Task: estimate the DFT (r2SCAN) result for the (001) surface plane of Zn4Sn3TaN8 [Cm, #8].
Answer: surface energy σ 1.0 J m⁻²

Q: What does DFT (r2SCAN) give for La2AlBr3 [P-3m1, #164]?
A: The bulk modulus B0 is 17 GPa.

Q: What does r2SCAN+rVV10 give for Sr4ONH2 [R-3m, #166] (remark: the magnetic order is undecided)?
A: The magnetic moment is 0.1 μB per atom.

Task: estimate the r2SCAN+rVV10 result for Ba3BiN [R-3m, #166].
Answer: shear modulus μ 19 GPa and elastic modulus 46 GPa

Q: What does DFT (r2SCAN) give for SrMg5P4 [P-3m1, #164]?
A: The lattice contribution to the thermal conductivity at 300 K, maximized over direction (Boltzmann equation, r2SCAN functional) is 2.44 W/(m K).

Q: What does DFT (PBEsol) give for Fe4GeSi3 [Im-3m]?
A: The volume per atom is 11 Å3/atom.

Task: estimate the DFT (r2SCAN) result for the (100) surface of ZnSiS3 [P42/mnm].
Answer: surface energy σ 0.3 J m⁻²

Task: estimate the DFT (r2SCAN) result for ordered Hf0.25Zr0.75N [Pm-3m, #221] (remark: with spin-orbit coupling).
Answer: energy above the convex hull of competing phases 41 meV/atom

Q: What does DFT (r2SCAN) give for Li2Si2O5 [Imm2]?
A: The enthalpy of formation is -2.7 eV atom⁻¹.
Experimentally, Li2Si2O5 (phase not stated) has a formation enthalpy of -602.5 kcal/mol (298 K).

Q: What does optB86b-vdW give for CuTeBr [P4122, #91]?
A: The volume per atom is 27 Å3/atom.
In experiments on CuTeBr (Fddd), the volume is 26.53 Å³/atom (diffraction).

Q: What does DFT (r2SCAN) give for MgPtSn [F-43m]?
A: The magnetic moment is 0.0 μB per atom.

Task: estimate the r2SCAN+rVV10 result for Na2AuSb [Cmcm, #63] (temperature: 300).
Answer: c-axis lattice thermal conductivity at 300 K from the Boltzmann transport equation with r2SCAN 1.15 W/(m K)

Task: estimate the isotropic Eliashberg theory in r2SCAN result for Ti2Nb2C3N [R-3m, #166] (spin-orbit: if heavy).
Answer: isotropic Migdal–Eliashberg critical temperature 8.6 K

Q: What does DFT (r2SCAN) give for the (21-30) surface plane of SrTa4O11 [P6322, #182]?
A: The surface energy σ is 1.2 J m⁻².

Q: What does Boltzmann equation in r2SCAN give for CdO [F-43m] (temperature: 300)?
A: The mean phonon Γ/ω at 300 K (r2SCAN BTE) is 1.24 % and the fractional contribution of intermode tunnelling to κph at T = 300 K from the phonon Boltzmann equation in r2SCAN is 1.38 %.

Q: What does DFT (r2SCAN) give for Sc3SiN [Pm-3m, #221]?
A: The ⟨ε2^inter⟩ (λ = 800–2500 nm) is 16.3, the volume-normalized absorption cross-section of a small spherical particle in water, averaged over λ = 700–1350 nm is 5.6 μm² per μm³ and the volume-normalized absorption cross-section of a small spherical particle in water, averaged over λ = 400–700 nm is 16.6 μm² per μm³.

Task: estimate the derived from AMSET without the carriers' screening of phonons (r2SCAN's bands fitted to HSE06's, with spin-orbit coupling), and from the phonons' Boltzmann equation (r2SCAN+U) result for CsCuO2 [Cmcm, #63] (temperature: 300).
Answer: ZT_max (p-type, T = 600 K, κph scaled from 300 K) 0.050

Q: What does hybrid DFT (HSE06) give for InAl3Sb4 [P-43m]?
A: The calculated smallest valence-to-conduction band separation at the same k-point is 1.51 eV and the calculated fundamental gap including spin–orbit effects is 1.27 eV.

Task: estimate the r2SCANh result for LaSiN2F [C2221, #20].
Answer: static dielectric constant ε0 17

Q: What does r2SCAN+U give for RhVO4 [Pnc2, #30]?
A: The bulk modulus B0 is 218 GPa.

Task: estimate the DFT (r2SCAN) result for the (110) surface plane of Ca2MoO5 [C2, #5] (remark: may be polar).
Answer: surface energy σ 0.6 J m⁻²

Q: What does DFT (r2SCAN) give for ordered RbBaSb0.5P0.5 [P-6m2, #187]?
A: The magnetic moment is 0.0 μB per atom.

Task: estimate the DFT (r2SCAN) result for Y2Mn3Fe [R-3m].
Answer: shear modulus μ 35 GPa and elastic modulus 88 GPa

Task: estimate the DFT (r2SCAN) result for the (10-14) surface of CaGa2N2 [R-3m].
Answer: surface energy σ 0.8 J m⁻²

Task: estimate the r2SCAN+rVV10 result for LiCuAsP3 [P21, #4].
Answer: theoretical density 3.79 g/cm^3, energy above the convex hull of competing phases 26 meV/atom and energy of cohesion 3.51 eV atom⁻¹

Task: estimate the DFT (r2SCAN) result for SrGe(BO3)2 [R-3, #148].
Answer: calculated band gap 5.3 eV

Task: estimate the DFT (LDA) result for Li3SnGe2 [Cmcm] (compare: mixture).
Answer: volume in the local-density approximation 17.47 Å3/atom and LDA formation energy -0.280 eV atom⁻¹

Q: What does DFT (r2SCAN) give for K2ZnTe2 [Ibam, #72]?
A: The bulk modulus B0 is 19 GPa.

Task: estimate the r2SCAN+rVV10 result for the (01-12) surface of Sb2Te [P-3m1].
Answer: surface energy σ 0.3 J m⁻²

Task: estimate the DFT (r2SCAN) result for CaAl9Bi2Sb7Te [R3m, #160].
Answer: bulk modulus B0 51 GPa

Task: estimate the linear response in r2SCAN result for Y3ZrO [Pm-3m, #221].
Answer: total EPC strength 0.50

Task: estimate the DFT (r2SCAN) result for YGeTaO6 [P312, #149] (temperature: 300).
Answer: lattice contribution to the thermal conductivity at 300 K, maximized over direction (Boltzmann equation, r2SCAN functional) 8.01 W/(m K), r2SCAN-BTE orientationally averaged lattice thermal conductivity at 300 K in the isotopically pure limit 7.32 W/(m K), fractional four-phonon contribution to the inverse lifetime of heat-carrying phonons at 300 K from Boltzmann transport theory at the r2SCAN level 3.7 %, thermal-conductivity-weighted median phonon mean free path at 300 K from r2SCAN BTE calculations 48.4 nm, κ_lat along the a axis at 300 K from the phonon Boltzmann equation in r2SCAN 8.01 W/(m K) and lattice thermal conductivity along the b axis at 300 K (BTE, r2SCAN) 8.01 W/(m K)